{"compound": "ScN", "system": "(001)-cut slab, approximately 9 Å thick, with Al on the outermost Sc sites", "method": "PBE", "ionization energy [eV]": 5.37}
{"compound": "monoclinic MgV2O6", "space_group": "C2/m", "system": "neutral H interstitial defect, 27-atom supercell, referenced to the pure elements", "method": "LDA", "remark": "doubtful: it includes the strain energy of another functional's geometry", "formation enthalpy [eV]": -0.42}
{"compound": "gamma′-AlNi3", "space_group": "Pm-3m", "experimental value": "shear modulus 77 GPa (γ', polycrystalline average), Young's modulus 201 GPa (γ', polycrystalline average), ordered moment 0.075 μB (cubic Cu3Au type (L1_2), for Ni, magnetisation)", "method": "PBE", "density of states N(E) averaged over approximately EF ± 0.4 eV [states/eV per atom]": 0.862, "spin polarisation of the electronic states near the Fermi level [%]": -31.64, "Voigt–Reuss–Hill shear modulus [GPa]": 85.79, "Hill Young's modulus EH [GPa]": 222.2, "maximum site-projected spin moment [Bohr magnetons]": 0.259, "mixing energy relative to Ni and Al in the Fm-3m structure [meV/atom]": -435.1}
{"compound": "MnP-type PdGe", "space_group": "Pnma", "method": "LDA", "calculated band gap [eV]": 0.00}
{"compound": "Y2TaNbO8", "space_group": "P2", "method": "MACE-MPA-0 (machine-learned potential)", "bulk modulus K [GPa]": 138}
{"compound": "monoclinic ScBiSb2Te6", "space_group": "Pm", "method": "LDA", "electron effective mass [m_e]": 0.29}
{"compound": "ZrWN2", "space_group": "P-6m2", "system": "Sn substituting for Zr, 25% Sn", "method": "PBE", "density of states N(E) averaged over approximately EF ± 0.4 eV [states/eV per atom]": 0.397}
{"compound": "L12 TiNi3", "space_group": "Pm-3m", "experimental value": "TiNi3 (P63/mmc): volume 11.67 Å³/atom (diffraction)", "method": "PBEsol", "atomic volume [Å³ per atom]": 11.3}
{"compound": "Fe", "space_group": "Fm-3m", "system": "(111) surface, 3.9 Å film", "method": "PBEsol", "remark": "doubtful", "average nearest-neighbor distance ⟨dNN⟩ [Å]": 2.277, "vertical distance between the film's topmost and bottommost nuclei [Å]": 1.804, "closest atom–atom distance [Å]": 2.277}
{"compound": "Al2O3", "system": "(100)-cut slab, ~12 Å thick", "method": "PBEsol", "lattice constant a [Å]": 2.923, "lattice parameter b [Å]": 5.641, "average nearest-neighbor distance ⟨dNN⟩ [Å]": 1.791, "thickness excluding van der Waals radii [Å]": 9.610}
{"compound": "SnSb2Se2Te2", "space_group": "R3m", "system": "sheet, 2 layers", "method": "rev-vdW-DF2", "calculated band gap [eV]": 0.00}
{"compound": "trigonal NiZnInSb", "space_group": "P3m1", "method": "PET-OMat-S (machine-learned potential)", "atomic volume [Å³ per atom]": 19.8}
{"compound": "monoclinic In6Te2Se3S", "space_group": "Cm", "method": "MACE-MPA-0+D3(BJ) (machine-learned potential)", "ΔEf [eV per atom]": -0.43}
{"compound": "RhCo", "space_group": "P-6m2", "system": "(11-20) surface, 7.9 Å film", "method": "LDA", "remark": "doubtful: it includes the strain energy of another functional's geometry", "surface formation energy [J/m^2]": 2.94}
{"compound": "LiCdSn", "space_group": "P63/mmc", "method": "PBE", "remark": "doubtful: it includes the strain energy of another functional's geometry", "ΔEf [eV per atom]": -0.15}
{"compound": "HfTiGe2", "space_group": "Amm2", "method": "PBEsol", "remark": "without LO-TO splitting", "highest-frequency Γ mode without LO–TO splitting [cm⁻¹]": 274}